DFT (LDA) predicts that indium bismuthide (F-43m) has a mean atomic volume of 37.0 Å^3/atom. When InBi (P4/nmm) is measured, the volume is 29.88 Å³/atom (diffraction).
DFT (LDA) predicts that LiYPdGe (F-43m) has a mean atomic volume of 16.2 Å^3/atom.
r2SCAN+D4 predicts that CaHOF (R3m) (remark: without LO-TO splitting) has a highest phonon wavenumber at q = 0 (without LO–TO splitting) of 3662 cm⁻¹.
DFT-HSE06 gives Sr₂CrNbO₆ (C2/m) (remark: not the ground state) a largest on-site spin moment of 2.556 Bohr magnetons.
PBEsol+SOC predicts that Au₂Al₂S₃Se (C2) (remark: doubtful: it includes the strain energy of another functional's geometry) has a ΔEf of -0.56 eV per atom.
DFT-PBEsol predicts that ScAgO (P4/nmm) has an average DOS within approximately ±0.2 eV of the Fermi level of 0.232 states/eV per atom, a shear modulus (VRH average) of 32.86 GPa, a modulus of elasticity (Hill average) of 87.72 GPa, a second-order elastic constant C11 of 139.6 GPa, a second-order elastic constant C12 of 90.91 GPa and a second-order elastic constant C13 of 60.08 GPa.
v2-sregTM predicts that LiK₂AgO₂ (I4/mmm) has a harmonic average of the effective mass of holes over crystal directions of 1.982 m_0.
DFT-r2SCAN gives TiPt5 (Cmmm) a mean atomic volume of 15.1 Å^3/atom.
MACE-MPA-0+D3(BJ) (machine-learned potential) predicts that PtN₂O₂ (R-3m) (under biaxial strain of +3% in the (0001) plane) (remark: doubtful: it relaxed to a cell whose proportions differ from the given one's by over 8%) has a mean atomic volume of 15.5 Å^3/atom.
DFT-PBEsol predicts that LiBa2SbO (P4/mmm) has a shear modulus (VRH average) of 29.65 GPa, a modulus of elasticity (Hill average) of 72.98 GPa, a second-order elastic constant C11 of 93.09 GPa, a second-order elastic constant C12 of 22.27 GPa, a second-order elastic constant C13 of 30.41 GPa and a second-order elastic constant C33 of 59.48 GPa.
DFT-r2SCAN gives GaAlB2N4 (Amm2) (-1.5% biaxial strain in the (001) plane) (remark: without LO-TO splitting) a highest phonon wavenumber at q = 0 (without LO–TO splitting) of 972 cm⁻¹.
HISS gives La2PtCuC (P4/mmm) (on the lattice of La2CoCuC) a computed band-gap energy of 0.00 eV.
DFT-r2SCAN predicts that barium trisulfide (Aea2) (uniaxial [010] strain of -2.4%) has a lowest zone-center optical phonon frequency (negative if imaginary) of 40.86 cm⁻¹, an average high-frequency dielectric constant of 4.528 and a n∞ (orientational average) of 2.128.
BEEF-vdW predicts that MgBiO3 (R-3) has a lowest zone-center optical phonon frequency (negative if imaginary) of 94.99 cm⁻¹.
DFT-r2SCAN gives Rh₅Ir (P4/mmm) a density of 14.17 g/cm^3, an average nearest-neighbor distance of 2.686 Å, a cell parameter a of 2.691 Å, a length of lattice vector c of 11.43 Å and an average Ir-site bond length (12 nearest neighbors) of 2.690 Å.
DFT-PBEsol gives BaBO₃ (P1) (under an applied pressure of 1.5 GPa) (remark: without LO-TO splitting) a highest phonon wavenumber at q = 0 (without LO–TO splitting) of 1406 cm⁻¹.
DFT (LDA) predicts that Cd₂AsI (I-42d) (under an applied pressure of 1 GPa) has a mean atomic volume of 31.0 Å^3/atom.
WC gives ordered Nb₂.₅Ta₀.₅Ir (P-4m2) an average DOS within approximately ±0.2 eV of the Fermi level of 0.644 states/eV per atom.
PET-OMAD-S (machine-learned potential) predicts that TiMoInC (P-6m2) has a second-order elastic constant C44 of 89.59 GPa, a νH of 0.260, a longitudinal sound speed in the polycrystalline material of 5.761 km/s, a speed of sound (shear waves, polycrystal) of 3.283 km/s and a Debye temperature from elastic constants of 447.0 K.
HSEsol predicts that Fe2Co3Sn (P-3m1) has a compression modulus of 188 GPa.
WC+SOC gives Fe4HfSi3 (P4/mmm) (remark: doubtful: the average over energy may be far from the value at the Fermi level itself, and can even change the other way) an average DOS within approximately ±0.2 eV of the Fermi level of 0.351 states/eV per atom.
WC predicts that ordered Mg₀.₇₅Zn₀.₂₅O (P3m1) (uniaxial [0001] strain of +1%) has a computed lowest direct band-gap energy E_dir of 2.042 eV.
DFT-PBEsol predicts that ordered AgTe₀.₅S₀.₅ (Cmc2₁) has a ΔEf of 0.01 eV per atom.
DFT-PBEsol gives ordered Ta₀.₇₅Nb₀.₂₅W (Pmm2) a Debye temperature from elastic constants of 275.9 K.